Task: estimate the PET-OMAD-S+D3(BJ) (machine-learned potential) result for Mo2SSe2Te (space group Cm).
Answer: frequency of the lowest Γ-point optical mode (negative values denote imaginary frequencies) 33.69 1/cm

Task: estimate the PBEsol result for the sodium silver iodide Na2AgI3 (space group P-3m1).
Answer: frequency of the lowest Γ-point optical mode (negative values denote imaginary frequencies) 40.23 1/cm, average electronic part of the relative permittivity 4.461, static refractive index n(0) averaged over directions 2.112 and birefringence (ne − no) -0.098

In the lab, unstrained AlLaO3 (R-3c) shows a refractive index of 2 (at 1240 nm, spectroscopic ellipsometry). In the lab, unstrained AlLaO3 (perovskite, R-3c) shows an electronic permittivity of 4.51 (single crystal, FTIR reflectivity with factorized TO-LO fit).
Task: estimate the PBEsol result for rhombohedral perovskite AlLaO3 (on the lattice of YAlO3).
Answer: frequency of the lowest Γ-point optical mode (negative values denote imaginary frequencies) 73.70 1/cm, average electronic part of the relative permittivity 4.791, static refractive index n(0) averaged over directions 2.189 and birefringence (ne − no) -0.011

Q: What does PBEsol give for the hafnium zirconium oxide HfZrO4 (space group P-4m2) (+1% biaxial strain in the (001) plane)?
A: The frequency of the lowest Γ-point optical mode (negative values denote imaginary frequencies) is 72.29 1/cm and the average electronic part of the relative permittivity is 5.377.

Task: estimate the MACE-MPA-0 (machine-learned potential) result for the hafnium niobium oxide HfNbO4 (space group P4/mmm).
Answer: frequency of the lowest Γ-point optical mode (negative values denote imaginary frequencies) -167.4 1/cm

Q: What does PBEsol give for MgSe2O5 (space group C2/c)?
A: The frequency of the lowest Γ-point optical mode (negative values denote imaginary frequencies) is 66.65 1/cm.

Task: estimate the PET-MAD-S 1.6+D3(BJ) (machine-learned potential) result for Mg5S3Se2 (space group R3m).
Answer: frequency of the lowest Γ-point optical mode (negative values denote imaginary frequencies) 39.65 1/cm

Task: estimate the PET-MAD-S 1.6 (machine-learned potential) result for cubic Laves phase Rh2Sr.
Answer: frequency of the lowest Γ-point optical mode (negative values denote imaginary frequencies) 74.26 1/cm

Task: estimate the LDA result for Pb2OS (space group P-4m2).
Answer: frequency of the lowest Γ-point optical mode (negative values denote imaginary frequencies) -124.1 1/cm

Task: estimate the PBEsol result for the aluminum nitride AlN (+2% uniaxial strain along [0001]).
Answer: frequency of the lowest Γ-point optical mode (negative values denote imaginary frequencies) 231.1 1/cm

Task: estimate the PBEsol result for CuAlTe2 (space group P3m1) (+1% biaxial strain in the (0001) plane).
Answer: frequency of the lowest Γ-point optical mode (negative values denote imaginary frequencies) 33.18 1/cm

Q: What does SevenNet-l3i5+D3(BJ) (machine-learned potential) give for HfSi5N8 (space group R-3m)?
A: The frequency of the lowest Γ-point optical mode (negative values denote imaginary frequencies) is 129.0 1/cm.

Q: What does PBE give for Zn2Hg2S3Se (space group P3m1)?
A: The frequency of the lowest Γ-point optical mode (negative values denote imaginary frequencies) is 14.92 1/cm.

Q: What does LDA give for the copper oxide CuO (space group P4_2/mmc)?
A: The frequency of the lowest Γ-point optical mode (negative values denote imaginary frequencies) is 172.6 1/cm.

Q: What does PBE give for Pb2SeTe (space group P3m1) (on the lattice of Hg2SeTe)?
A: The frequency of the lowest Γ-point optical mode (negative values denote imaginary frequencies) is 28.76 1/cm.

Q: What does PBE give for C15 Ni2La (space group Fd-3m) (-4.5% biaxial strain in the (001) plane)?
A: The frequency of the lowest Γ-point optical mode (negative values denote imaginary frequencies) is 90.11 1/cm.

Q: What does PET-MAD-S 1.6+D3(BJ) (machine-learned potential) give for GaInSSe (space group P-3m1)?
A: The frequency of the lowest Γ-point optical mode (negative values denote imaginary frequencies) is 20.77 1/cm.

Q: What does PBEsol give for A-type Y2O3 (space group P-3m1) (-1% biaxial strain in the (10-10) plane)?
A: The frequency of the lowest Γ-point optical mode (negative values denote imaginary frequencies) is 142.2 1/cm.

Q: What does PBEsol give for the strontium titanium oxide SrTiO3 (space group P4mm)?
A: The frequency of the lowest Γ-point optical mode (negative values denote imaginary frequencies) is -34.09 1/cm.

Q: What does PET-OMat-S (machine-learned potential) give for BAlAsSb (space group R3m)?
A: The frequency of the lowest Γ-point optical mode (negative values denote imaginary frequencies) is 77.53 1/cm.

Measurements on unstrained ZnS (zinc blende, F-43m) find an electronic permittivity of 5.1.
Q: What does PBEsol give for wurtzite ZnS (space group P6_3mc) (-2.4% biaxial strain in the (0001) plane, other dimensions held)?
A: The frequency of the lowest Γ-point optical mode (negative values denote imaginary frequencies) is 65.05 1/cm and the average electronic part of the relative permittivity is 6.011.

Q: What does r²SCAN give for the scandium aluminum oxide ScAl3O6 (space group R3)?
A: The frequency of the lowest Γ-point optical mode (negative values denote imaginary frequencies) is 246.2 1/cm.

Task: estimate the PBEsol result for NaHg3 (space group Pm-3m).
Answer: frequency of the lowest Γ-point optical mode (negative values denote imaginary frequencies) 41.79 1/cm

Task: estimate the r2SCAN+D3(BJ)-ATM result for Hf3Ge3N8 (space group Imm2).
Answer: frequency of the lowest Γ-point optical mode (negative values denote imaginary frequencies) 83.04 1/cm, average electronic part of the relative permittivity 7.770 and static refractive index n(0) averaged over directions 2.788

Task: estimate the RPBE result for TiMoN2 (space group P4/mmm).
Answer: frequency of the lowest Γ-point optical mode (negative values denote imaginary frequencies) -220.8 1/cm

Task: estimate the PBE+D3(BJ) result for TaInAs2Cl2 (space group Pm).
Answer: frequency of the lowest Γ-point optical mode (negative values denote imaginary frequencies) -58.69 1/cm

Q: What does PBE give for SnSi7 (space group Pm) (+0.75% biaxial strain in the (100) plane)?
A: The frequency of the lowest Γ-point optical mode (negative values denote imaginary frequencies) is 46.73 1/cm.

Task: estimate the rev-vdW-DF2 result for Ba3SeTe2 (space group P-6m2).
Answer: frequency of the lowest Γ-point optical mode (negative values denote imaginary frequencies) 43.19 1/cm

Task: estimate the MACE-MPA-0 (machine-learned potential) result for the manganese tin titanium oxide Mn2SnTiO6 (space group R3).
Answer: frequency of the lowest Γ-point optical mode (negative values denote imaginary frequencies) 136.9 1/cm

Q: What does PBE give for the cerium boride CeB6 (space group Pm-3m) (-0.5% uniaxial strain along [111])?
A: The frequency of the lowest Γ-point optical mode (negative values denote imaginary frequencies) is 171.3 1/cm.

Task: estimate the PBEsol result for PbGe11 (space group P3m1).
Answer: frequency of the lowest Γ-point optical mode (negative values denote imaginary frequencies) 24.80 1/cm

Q: What does SevenNet-l3i5 (machine-learned potential) give for the platinum lithium silicide PtLiSi (space group F-43m)?
A: The frequency of the lowest Γ-point optical mode (negative values denote imaginary frequencies) is 227.9 1/cm.